Calculated properties

trigonal ordered AlAs₀.₇₅Sb₀.₂₅ (P3m1, #156); DFT (PBEsol); transverse speed of sound in a polycrystal 2.994 km/s; elastic Debye temperature 342.2 K
TaVO5 (Pm), on the lattice of TaNbO5; DFT (PBE); theoretical smallest direct gap 0.984 eV
cubic TiCoF₆ (Fm3̄m, #225); MACE-MPA-0 (machine-learned potential) (remark: not the ground state); volume 15.2 Å³ per atom
monoclinic Pt₃CoGe₄ (Pm, #6), under biaxial strain of +1.6% in the (010) plane, other dimensions fixed; MACE-MPA-0 (machine-learned potential); energy relative to the unstrained cell 8.145 meV/atom; mean in-plane stress, positive in tension 4.887 GPa
PdS2 (P-3m1), at 3 GPa; DFT (PBEsol); lattice constant a 3.543 Å; lattice constant c 4.369 Å; density 5.962 g/cm³; mean distance to the nearest neighbour 2.381 Å; mean distance from the S site to its 3 nearest neighbours 2.381 Å; vs measured: PdS2 (Pbca) at ambient pressure: density 4.75 g/cm³
rhombohedral CdPbSSe (R3m, #160); DFT (PBEsol); lattice constant a 4.187 Å; lattice constant c 24.23 Å; density 5.831 g/cm³; mean distance to the nearest neighbour 2.653 Å
orthorhombic Sn₂Co₃Mn₃ (Amm2, #38), under biaxial strain of -3% in the (001) plane, other dimensions fixed; DFT-LDA; density of states within about 0.2 eV of the Fermi level 1.320 states/eV per atom; spin polarisation near the Fermi level -17.01 %; largest spin moment on one atom 1.884 μB
Hf2NbTiO8 (P-42m), +0.8% uniaxial strain along [001]; DFT (PBE); mean transverse strain -0.208 %
fcc Sn; SCAN; volume 27.2 Å³ per atom; vs measured: Sn (I41/amd): volume 27.06 Å³/atom (298 K, diffraction)
orthorhombic SnHfPb₂O₆ (Pmm2, #25), -0.8% strain applied along the [100] axis; DFT (PBEsol); lattice constant a 4.064 Å; lattice constant b 8.157 Å; lattice constant c 4.167 Å; density 9.707 g/cm³; mean distance to the nearest neighbour 2.129 Å; shortest distance from Sn to its first shell of neighbours 2.017 Å
monoclinic ordered Cd₀.₅Zn₀.₅WO₄ (P2, #3), under biaxial strain of +3% in the (100) plane, other dimensions fixed; DFT (PBEsol); mean in-plane stress, positive in tension 7.774 GPa
NdAuOS (P4/nmm); DFT (PBEsol); formation energy -1.81 eV per atom
tetragonal NbTaHfSi₃ (I4mm, #107); SCAN; density of states within about 0.2 eV of the Fermi level 0.564 states/eV per atom
Pt2Mo-type Ni₂V (Immm, #71); DFT (PBEsol); volume 11.0 Å³ per atom; vs measured: volume 11.57 Å³/atom (diffraction)
hexagonal AlP (P6₃mc, #186), with the lattice vectors of AlAs; MACE-MPA-0 (machine-learned potential); elastic constant C44 37.77 GPa
NiTe, free-standing 2D crystal, in-plane strain: +1.2%, biaxial; RPBE; work function 4.36 eV